According to PET-OMat-S (machine-learned potential), LaYCu2Ni2 in P-3m1 has an elastic constant C44 of 22.77 GPa, a Poisson's ratio (Hill average) of 0.392, a longitudinal speed of sound in a polycrystal of 3.924 km/s, a transverse speed of sound in a polycrystal of 1.657 km/s and an elastic Debye temperature of 209.6 K.
According to r2SCAN meta-GGA, tetragonal V₃Cr₂ intermetallic in I4/mmm, No. 139 has a lattice constant a of 2.911 Å, a lattice constant c of 14.60 Å, a density of 6.896 g/cm³ and a mean distance to the nearest neighbour of 2.491 Å.
At the r2SCAN+rVV10 level, trigonal BiNi₈CuSn₂ intermetallic in P3m1, No. 156 shows a volume of 12.9 Å³ per atom.
At the DFT (PBEsol) level, tetragonal In₅GaP₂As₄ in P4mm, No. 99 (at 4.5 GPa) shows a volume of 20.2 Å³ per atom.
At the rSCAN level, NaLiZnS2 in P3m1 shows a volume of 18.2 Å³ per atom.
According to PBEsol+SOC, trigonal Sr₂CoZnO₂Te₂ in P3m1, No. 156 has a largest spin moment on one atom of 2.116 μB and a largest orbital moment on one atom, in size of 0.162 μB.
According to HSE06+D3, monoclinic C₄H₁₀Cl₂N₁₀Zn in C2/c, No. 15 has a volume of 11.0 Å³ per atom. In experiments on it, the volume is 11.06 Å³/atom (120 K, diffraction).
At the LDA+SOC level, Zr3Au2In in P4/mmm shows a density of states within about 0.2 eV of the Fermi level of 0.891 states/eV per atom.
According to OFR2, cubic Ge₃P₄ in P4̄3m, No. 215 has a volume of 20.1 Å³ per atom.
According to MACE-MPA-0 (machine-learned potential), monoclinic Sr₂LaTaO₆ (strontium lanthanum tantalum oxide) in C2/m, No. 12 (-3% (001) biaxial strain, out-of-plane dimension fixed) has an energy relative to the unstrained cell of 23.70 meV/atom and a mean in-plane stress, positive in tension of -8.632 GPa.
According to rev-vdW-DF2, AlBr2I in C2/m has a formation energy of -1.24 eV per atom.
According to HSE06 hybrid DFT, orthorhombic lead metastannate in Pnma, No. 62 (at 6 GPa) has a calculated band gap of 3.13 eV. Experiment gives PbSnO3 (Fd-3m) at ambient pressure a band gap of 2.8 eV (powder, UV-vis diffuse reflectance).